ScInAlN3 in Imm2, +1.6% axial strain in the [001] direction by AM05 => computed direct gap E_g,dir 1.920 eV
BaSrZr2O6 in Pmm2 by DFT-PBE => B_0 142 GPa
wurtzite InP in P63mc by r2SCAN+D3(BJ) => m_e* 0.07 m0 [lab value: InP (P63mc): electron mass = 0.078 m_e (nanostructure, along c, magneto-photoluminescence up to 29 T)]
alpha-Zn3P2 in P42/nmc by DFT-HSE06 => computed band-gap energy 1.2 eV [lab value: band gap = 1.5 eV (300 K, direct)]
Hg2SSe in P3m1, +1% biaxial strain in the (0001) plane by DFT-PBEsol => mean atomic volume 28 Å³/atom
Zn4GeSiO8 in P3m1 by rigid-ion Morse (force field) => B_0 115 GPa
Fe6Cd2CN in P4/mmm by SevenNet-0 (machine-learned potential) => mean atomic volume 12 Å³/atom
HfGeO4 in Cmmm, (001) in-plane biaxial strain of -1% by LAK => mean atomic volume 11 Å³/atom [lab value: unstrained HfGeO4 (I41/a): volume = 10.34 Å³/atom (diffraction)]
ordered GeS0.2Te0.8 in Cm, (001) in-plane biaxial strain of +2.4% by DFT (LDA) (remark: doubtful: the gap is so narrow that the bands may be inverted) => m_e* 0.23 m0
BaCaHf2O6 in Pmm2 by DFT-PBE => Debye temperature Θ_D from the average sound velocity 438.4 K
VWN2 in R-3m, under 10 GPa by DFT-PBE (remark: doubtful) => unit-cell edge length a 2.825 Å, unit-cell edge length c 16.11 Å, theoretical density 11.76 g/cm³, mean nearest-neighbor separation 2.089 Å, shortest N nearest-neighbour distance 2.064 Å, distance from nitrogen to the furthest atom in its first coordination sphere 2.163 Å
ε-TaN in P-62m, -1.6% axial strain in the [0001] direction by MACE-MPA-0 (machine-learned potential) => strain energy E_s 3.316 meV atom⁻¹, applied uniaxial stress (σ > 0 for tension) -5.971 GPa
LaYAl2O6 in P4/mmm by SevenNet-0 (machine-learned potential) => Hill shear modulus 108.0 GPa, VRH-averaged elastic modulus E 273.2 GPa, C11 324.9 GPa, C12 130.3 GPa, C13 125.3 GPa, C33 328.7 GPa
SnTi2O6 in C2, (001) in-plane biaxial strain of +1% by DFT-PBEsol => unit-cell edge length a 9.960 Å, lattice parameter b 5.613 Å, unit-cell edge length c 6.170 Å, theoretical density 2.989 g/cm³, mean nearest-neighbor separation 1.819 Å, shortest Ti nearest-neighbour distance 1.803 Å
VMo4 in Fmmm, -4.5% uniaxial strain along [100] by DFT-PBE => unit-cell edge length a 2.991 Å, lattice parameter b 4.506 Å, unit-cell edge length c 22.20 Å, theoretical density 9.652 g/cm³, mean nearest-neighbor separation 2.648 Å, shortest Mo nearest-neighbour distance 2.611 Å
LaSbO4 in Cmc21 by SevenNet-0 (machine-learned potential) (remark: without LO-TO splitting) => highest Γ-point phonon frequency 732 cm⁻¹